Simulation summary

[TPSS] TiNbTa4 [F-43m], constrained to the TiNbCr4 lattice: average DOS within approximately ±0.2 eV of the Fermi level = 0.856 states/eV per atom
[BEEF-vdW] CsGeSb [P3m1] (remark: without LO-TO splitting): highest phonon wavenumber at q = 0 (without LO–TO splitting) = 194 1/cm
[rev-vdW-DF2] LaRuSn [P4/nmm]: computed E_gap = 0.00 eV
[GGA-PBEsol] MgAg2GeSe4 [I-4], ε_[100] = +1.6%, uniaxial: computed E_gap = 0.40 eV
[r²SCAN] ordered Ga0.625In0.375As [P3m1]: cell volume per atom = 24.9 A^3/atom
[r²SCAN] ordered In0.6Al0.4P0.6As0.4 [Imm2], ε_biax = +2% in the (001) plane (remark: without LO-TO splitting): highest phonon wavenumber at q = 0 (without LO–TO splitting) = 401 1/cm
[r²SCAN] ZnBeSe2 [I-42d], +1.5% shear deformation between [110] and [001]: lowest zone-center optical phonon frequency (negative if imaginary) = 90.48 1/cm, mean electronic dielectric constant ε_∞ = 5.999, polarization-averaged long-wavelength refractive index = 2.449
[PBEsol+D3(BJ)] Mg6SnO8 [Fm-3m]: computed E_gap = 3.94 eV
[r²SCAN] monoclinic gallium oxide (remark: without LO-TO splitting): highest phonon wavenumber at q = 0 (without LO–TO splitting) = 762 1/cm; vs lab value: highest zone-centre phonon = 766.7 cm⁻¹ (monoclinic beta, single crystal, 300 K, Raman scattering)
[PET-OMAD-S (machine-learned potential)] In2SbBi [I-42d]: cell volume per atom = 36.2 A^3/atom
[B1WC] Cs2MoO2S2 [C2/c], ε_biax = -1.2% in the (001) plane: computed E_gap = 3.29 eV
[r²SCAN+D3(BJ)] AlCrO2Cl2 [Pmm2] (remark: doubtful): directional harmonic mean hole mass ⟨1/m_h*⟩⁻¹ = 1.202 m_e